Calculated properties

r2SCAN gives Fe3GaAl2 [P4/mmm] a maximum local moment m_max of 2.53 Bohr magnetons, a magnetisation μ0M of 0.00 T, an abs((N_↑ − N_↓)/(N_↑ + N_↓)) at EF of 0.00 % and an energy gain of the FM state over the most stable alternative spin configuration of -123 meV per magnetic atom.
r2SCAN predicts that KNa2GdBr6 [P21] (remark: the magnetic order is undecided) has a maximum local moment m_max of 6.97 Bohr magnetons, a magnetisation μ0M of 0.26 T and an energy gain of the FM state over the most stable alternative spin configuration of 0.0 meV per magnetic atom.
r2SCAN predicts that GdMo5O8 [P21/c, no. 14] (remark: the magnetic order is undecided) has a maximum local moment m_max of 6.86 Bohr magnetons, a magnetisation μ0M of 0.00 T and an energy gain of the FM state over the most stable alternative spin configuration of -2 meV per magnetic atom.
r2SCAN+rVV10 gives WTe4Cl6 [C2/c] (remark: the magnetic order is undecided) a maximum local moment m_max of 0.56 Bohr magnetons, a magnetisation μ0M of 0.00 T and an energy gain of the FM state over the most stable alternative spin configuration of 0.0 meV per magnetic atom.
r2SCAN predicts that Mg36FeIr17 [P4/mmm, no. 123] (remark: the magnetic order is undecided) has a maximum local moment m_max of 3.16 Bohr magnetons, a magnetisation μ0M of 0.00 T, an abs((N_↑ − N_↓)/(N_↑ + N_↓)) at EF of 0.00 % and an energy gain of the FM state over the most stable alternative spin configuration of -2 meV per magnetic atom.
HSE06 predicts that CaCrP2O7 [P-1, no. 2] has a maximum local moment m_max of 3.12 Bohr magnetons and a magnetisation μ0M of 0.00 T.
r2SCAN+U gives Sr16V7WO32 [P-1, no. 2] (remark: the magnetic order is undecided) a maximum local moment m_max of 1.00 Bohr magnetons, a magnetisation μ0M of 0.14 T, an abs((N_↑ − N_↓)/(N_↑ + N_↓)) at EF of 100 % and an energy gain of the FM state over the most stable alternative spin configuration of 0.0 meV per magnetic atom.
r2SCAN gives Sc2FeGa8 [P4/mmm, no. 123] a maximum local moment m_max of 1.87 Bohr magnetons, a magnetisation μ0M of 0.00 T, an abs((N_↑ − N_↓)/(N_↑ + N_↓)) at EF of 0.00 % and an energy gain of the FM state over the most stable alternative spin configuration of -142 meV per magnetic atom.
r2SCAN gives VAlB [Cmcm, no. 63] (remark: the magnetic order is undecided) a maximum local moment m_max of 0.20 Bohr magnetons, a magnetisation μ0M of 0.09 T, an abs((N_↑ − N_↓)/(N_↑ + N_↓)) at EF of 30 % and an energy gain of the FM state over the most stable alternative spin configuration of 0.0 meV per magnetic atom.
r2SCAN+rVV10 gives Fe(C2H2N9)2·4H2O [P21/c, no. 14] (remark: the magnetic order is undecided) a maximum local moment m_max of 3.44 Bohr magnetons, a magnetisation μ0M of 0.00 T and an energy gain of the FM state over the most stable alternative spin configuration of 0.0 meV per magnetic atom.
r2SCAN+rVV10 gives RuIn3Al8Sb12 [P1, no. 1] a maximum local moment m_max of 0.45 Bohr magnetons, a magnetisation μ0M of 0.00 T and an energy gain of the FM state over the most stable alternative spin configuration of -10 meV per magnetic atom.
r2SCAN+U gives Ni9O10 [P-1, no. 2] (remark: the magnetic order is undecided) a maximum local moment m_max of 1.66 Bohr magnetons, a magnetisation μ0M of 0.00 T and an energy gain of the FM state over the most stable alternative spin configuration of -69 meV per magnetic atom.
r2SCAN predicts that Ti3Cu4 [I4/mmm, no. 139] (remark: the magnetic order is undecided) has a maximum local moment m_max of 0.37 Bohr magnetons, a magnetisation μ0M of 0.06 T, an abs((N_↑ − N_↓)/(N_↑ + N_↓)) at EF of 11 % and an energy gain of the FM state over the most stable alternative spin configuration of -1 meV per magnetic atom. As measured, it has an ordered moment of 0.17 μB (single crystal, for Ti, 5 K, single-crystal neutron diffraction).
r2SCAN gives Y24Al7OsO48 [Cm, no. 8] (remark: the magnetic order is undecided) a maximum local moment m_max of 0.29 Bohr magnetons and a magnetisation μ0M of 0.01 T.
r2SCAN gives PdGa24B7N32 [P1] (remark: the magnetic order is undecided) a maximum local moment m_max of 0.32 Bohr magnetons, a magnetisation μ0M of 0.02 T and an energy gain of the FM state over the most stable alternative spin configuration of 0.0 meV per magnetic atom.
r2SCAN predicts that Fe2Co2Al [R-3m, no. 166] has a maximum local moment m_max of 2.84 Bohr magnetons, a magnetisation μ0M of 1.71 T, an abs((N_↑ − N_↓)/(N_↑ + N_↓)) at EF of 24 % and an energy gain of the FM state over the most stable alternative spin configuration of 178 meV per magnetic atom.